Calculated properties

crystal	symmetry	case	theory	remark	result	experiment
tetragonal magnesium thioaluminate	#111	-	DFT-r2SCAN	-	heat of formation -1.4 eV/atom	-
trigonal RbAgTiF6	#149	-	DFT-PBEsol	-	heat of formation -2.8 eV/atom	-
tetragonal CsMg4SbBi2	#123	-	r2SCAN+D3(BJ)-ATM	-	lowest zone-center optical phonon frequency (negative if imaginary) 44.40 cm-1	-
cubic VMnAl2	#216	-	PET-OMat-S (machine-learned potential)	-	heat of formation -0.2 eV/atom	-
cubic Ag6InSn	#225	-	DFT-PBEsol	-	ρ(300 K) 7 μΩ·cm	-
tetragonal Ti3Pt3Ge2C	#119	-	DFT-r2SCAN	-	volume per atom 16 Å³ per atom	-
tetragonal Al2TeSe4	#87	uniaxial strain ∥ [110]: -3%	DFT-r2SCAN	without LO-TO splitting	highest optical phonon frequency at Γ 416 cm-1	-
Zr4AgCu	Cmmm	-	MACE-MPA-0 (machine-learned potential)	-	heat of formation -0.1 eV/atom	-
omega-phase niobium	-	uniaxial strain ∥ [1-100]: -1.5%	DFT-PBEsol	-	volume per atom 18 Å³ per atom	unstrained Nb (Im-3m): volume = 18.07 Å³/atom (diffraction)
tetragonal Cs4TeSe	#123	-	DFT-HSE06	-	heat of formation -1.2 eV/atom	-
orthorhombic Ga3Al2AsSb4	#44	uniaxial strain ∥ [010]: -1.5%	PET-OMat-S (machine-learned potential)	-	volume per atom 29 Å³ per atom	-
rhombohedral AlB4N5	#160	-	DFT-HSE06	-	calculated VBM–CBM gap 4.2 eV	-